elpasolite Cs2NaYF6 (Fm-3m): theory against experiment

Lattice constant a. Calculations give 9.109 Å with HSE06, 9.012 Å with r2SCAN, 8.996 Å with PBEsol and 9.19 Å with PBE. In the lab it is 9.057 Å (powder X-ray diffraction) and 9.075 Å (powder, diffraction).

Highest zone-center phonon (calculated without LO-TO splitting). Calculations give 447.9 cm⁻¹ with PBE, 463 cm⁻¹ with HSE06, 468 cm⁻¹ with r2SCAN, 469 cm⁻¹ with PBEsol, 466.4 cm⁻¹ with PET-OMAD-S (machine-learned potential) and 464.3 cm⁻¹ with PET-MAD-S 1.6 (machine-learned potential). Measurements give 468 cm⁻¹.